Calculated properties

| Crystal | Symmetry | Case | Theory | Remark | Result | expt. |
|---|---|---|---|---|---|---|
| TiNbZn$_{2}$ | P4/mmm, tetragonal | +2% [100] uniaxial strain | rev-vdW-DF2 | - | atomic volume 15.7 Å^3/atom | - |
| CrNi$_{2}$Ag | P4/mmm, tetragonal | under 5 GPa pressure | HSE06 | - | density of electronic states g(E) within roughly 0.2 eV on either side of the Fermi level 0.515 states/eV per atom; avg. Fermi velocity v$_{F}$ 4.376 10⁵ m/s | - |
| CsPbIrH6 | P3m1 | on the lattice of RbPbIrH6 | r2SCAN | without LO-TO splitting | maximum zone-center phonon frequency (no LO-TO splitting) 2102 cm⁻¹ | - |
| Cs$_{2}$Pd$_{3}$Se$_{4}$ | Fmmm, orthorhombic | - | HISS | - | calculated energy band gap 2.20 eV | - |
| Sc$_{2}$CoAg | P4/mmm, tetragonal | under 1.5 GPa pressure | MACE-MPA-0 (machine-learned potential) | - | atomic volume 17.4 Å^3/atom | - |
| RhCuTe$_{4}$ | P2/m, monoclinic | +1.6% uniaxial deformation along [100], cell otherwise fixed | r2SCAN | - | softest optical mode frequency at q = 0 (negative if unstable) 57.55 cm⁻¹ | - |
| Ge$_{4}$SF$_{6}$ | R3, rhombohedral | under 3 GPa pressure | mTASK | - | calculated energy band gap 4.19 eV | - |
| SrAu2AgZn2 | P-3m1 | - | r2SCAN | - | density of electronic states g(E) within roughly 0.2 eV on either side of the Fermi level 0.343 states/eV per atom; direction-averaged Drude plasma frequency 5.564 eV; free-carrier plasma energy in the ab plane 6.300 eV; c-axis unscreened plasma energy 3.671 eV; ⟨ρλ⟩ (orientational average) 14.13 10⁻¹⁶ Ω m²; bulk resistivity × MFP, basal plane 11.43 10⁻¹⁶ Ω m² | - |
| ZrSn2Se6 | P-3m1 | - | rVV10 | - | ΔH$_{f}$ -0.64 eV atom⁻¹ | - |
| ScTaP2 | R-3m | - | HSE06 | - | density of electronic states g(E) within roughly 0.2 eV on either side of the Fermi level 0.294 states/eV per atom; avg. Fermi velocity v$_{F}$ 6.288 10⁵ m/s | - |
| Li$_{2}$Ca$_{2}$BrCl$_{5}$ | P1, triclinic | - | r²SCAN+rVV10 | - | ΔH$_{f}$ -2.47 eV atom⁻¹ | - |
| PtNi$_{3}$O$_{6}$ | R3, rhombohedral | +1% equibiaxial strain in (0001) | MVS | - | maximum local spin moment 1.605 μB | - |
| TiW | P2$_{1}$/m, monoclinic | - | EAM (force field) | - | atomic volume 16.9 Å^3/atom | - |
| NiIr$_{7}$ | Fm$\bar{3}$m, cubic | - | PBEsol+SOC | - | magnetic moment 0.22 μ_B/atom | - |
| NaLaSSe | R3m, rhombohedral | - | PET-OMat-S (machine-learned potential) | - | softest optical mode frequency at q = 0 (negative if unstable) 98.67 cm⁻¹; mean κ$_{lat}$ (T = 300 K) 2.146 W/m-K; lattice thermal conductivity κ$_{⊥}$ (normal to c) at 300 K 2.752 W/m-K; c-axis κ$_{lat}$ at 300 K 0.934 W/m-K; average κ$_{L}$ at 300 K (isotopically pure) 2.156 W/m-K | - |
| Au2Cu3 | I4/mmm | at 3 GPa | SevenNet-0 (machine-learned potential) | - | softest optical mode frequency at q = 0 (negative if unstable) 67.77 cm⁻¹ | - |
| NaCd$_{2}$InSe$_{4}$ | I$\bar{4}$2m, tetragonal | - | r2SCAN | - | ΔH$_{f}$ -0.87 eV atom⁻¹ | - |
| Hf2ZrSe6 | Cm | - | optB88-vdW | doubtful: it includes the strain energy of another functional's geometry | ΔH$_{f}$ -1.31 eV atom⁻¹ | - |
| CuCdAlS3 | Cm | - | PET-MAD-S 1.6 (machine-learned potential) | - | ΔH$_{f}$ -0.91 eV atom⁻¹ | - |
| In$_{2}$PbF$_{4}$ | I4/mmm, tetragonal | - | HSEsol+SOC | - | calculated energy band gap 1.78 eV | - |
| Pd2AgSn | Fm-3m | - | LDA | - | density of electronic states g(E) within roughly 0.2 eV on either side of the Fermi level 0.397 states/eV per atom; avg. Fermi velocity v$_{F}$ 9.064 10⁵ m/s | - |
| MgAlB$_{4}$ | P6/mmm, hexagonal | 2/2 SL | PBEsol | - | crystallographic density D$_{x}$ 2.940 g/cm^3; mean nearest-neighbour distance 1.960 Å; a 3.028 Å; cell length c 13.45 Å; average distance between Mg and its 12 nearest neighbours 2.485 Å; average distance between Al and its 12 nearest neighbours 2.368 Å | - |
| BaSr$_{2}$Tl$_{3}$S$_{3}$Cl$_{3}$ | Cm, monoclinic | -1% equibiaxial strain in (001) | r2SCAN | - | softest optical mode frequency at q = 0 (negative if unstable) 43.56 cm⁻¹; average high-frequency dielectric constant 4.167; long-wavelength index of refraction (isotropic average) 2.041 | - |
| Pb$_{4}$SnTe$_{5}$ | R$\bar{3}$m, rhombohedral | - | HSE06 | - | calculated E$_{g}$^dir 0.978 eV | Pb0.8Sn0.2Te (alloy, Fm-3m): band gap = 0.21 eV (300 K, p-type, near-surface region, from extrapolation of capacitance curve, electrolyte capacitance-voltage) |
| A15 V$_{3}$Al | - | - | HSE06 | doubtful | atomic volume 13.5 Å^3/atom | - |
| AlVO4 | F-43m | - | PBEsol | - | atomic volume 21.1 Å^3/atom | - |
| HfSn$_{2}$O$_{6}$ | P$\bar{3}$1m, trigonal | +1.2% [0001] uniaxial strain | PET-MAD-S 1.6+D3(BJ) (machine-learned potential) | - | atomic volume 12.1 Å^3/atom | - |
| KC2S2 | I4/mmm | - | optB88-vdW | - | polycrystalline transverse sound velocity 2.033 km s⁻¹; θ$_{D}$ from the mean sound velocity 235.1 K | - |
| Ta$_{2}$NbWSe$_{6}$ | R3, rhombohedral | - | PBEsol | - | density of electronic states g(E) within roughly 0.2 eV on either side of the Fermi level 0.646 states/eV per atom | - |
| glaserite-type K$_{3}$LuV$_{2}$O$_{8}$ | - | - | r2SCAN | - | softest optical mode frequency at q = 0 (negative if unstable) 34.82 cm⁻¹; average high-frequency dielectric constant 3.226; long-wavelength index of refraction (isotropic average) 1.796; double refraction (n$_{e}$ − n$_{o}$) -0.017 | - |
| TiPdZnAl | F$\bar{4}$3m, cubic | - | SevenNet-l3i5 (machine-learned potential) | without LO-TO splitting | maximum zone-center phonon frequency (no LO-TO splitting) 271 cm⁻¹ | - |
| AgAlO2 | Pna21 | - | MACE-MPA-0 (machine-learned potential) | - | atomic volume 13.3 Å^3/atom | volume = 12.73 Å³/atom (diffraction) |